DFT results

alpha-quartz silica in #154; r2SCAN; lattice parameter a: 4.925 Å; lattice constant c: 5.423 Å; mass per unit volume: 2.627 g/cc; mean nearest-neighbour distance: 1.612 Å; shortest interatomic contact: 1.612 Å; vs lab value: a = 4.91, c = 5.371 Å (α-quartz, natural mineral, XRD Rietveld), density = 2.65 g/cm³ (β-quartz (low-temperature, trigonal), 298 K)
galena (PbS) in Fm-3m; PBEsol; calculated band gap: 0.22 eV; vs lab value: band gap = 0.41 eV (powder, diffuse reflectance)
HfSiSe in P4/nmm; HSE06; calculated band gap: 0.00 eV
gallium phosphide in #166, neutral Ga_P defect, 28-atom cell, Ga-rich; PBE; defect formation enthalpy ΔHf: 1.14 eV
Ag3Na5O4 in #139, neutral Na_Ag defect (site 1 of 2), 24-atom cell, from the pure elements; AM05 (remark: doubtful: it includes the strain energy of another functional's geometry); defect formation enthalpy ΔHf: -1.37 eV
Rb2KF3 in C2/c; PBEsol; bulk elastic modulus: 30 GPa
GaAlPAs in #25, In_Ga defect, 1 in 8; r2SCAN; lattice parameter a: 3.957 Å; b-axis lattice constant: 3.954 Å; lattice constant c: 5.587 Å; mean distance between the dopant and its 4 nearest neighbours: 2.563 Å; per-atom volume change ΔV/V0: 1.427 %
ordered MgS0.6Se0.4 in #160, (11-20) surface plane, 8.2 Å film; rSCAN; VBM depth below vacuum: 6.65 eV
Al5GaSb2As4 in #156; PET-OMAD-S (machine-learned potential); E_form: -0.28 eV per atom
InAlPAs in #156, Si_Al defect (site 1 of 3), 1 in 9; r2SCAN; calculated largest energy gap near the Fermi level: 0.638 eV; calculated electronic gap between occupied and empty levels: 0.000 eV
HfZr2CN2 in #156, H_N defect (next to 3 Hf and 3 Zr), 1 in 8; PBEsol; average DOS within approximately ±0.4 eV of the Fermi level: 0.288 states/eV per atom
1T-HfS2 in P-3m1, sheet, 3 layers; PBE+D3(BJ); mean nearest-neighbour distance: 2.543 Å; vertical height h between the lowest and highest atoms: 14.46 Å; average spacing between adjacent layers: 5.772 Å
BiSb3Se2Te4 in #8; PET-MAD-S 1.6+D3(BJ) (machine-learned potential); bulk elastic modulus: 28 GPa
WTe2, Bi substituting for W in a sheet, under -0.75% of biaxial strain in its plane, 14.3% Bi; revPBE (remark: doubtful: the moment doesn't fit the electron count, so bands are partly filled on this k-mesh); net spin magnetization integrated over the cell: 0.556 μB; largest atomic spin magnetic moment: 0.028 μB
SrBi2O4, sheet; rSCAN (remark: doubtful: it includes the strain energy of another functional's geometry); E_form: -1.87 eV per atom
ScYAlN3 in Cc; r2SCAN; E_form: -1.75 eV per atom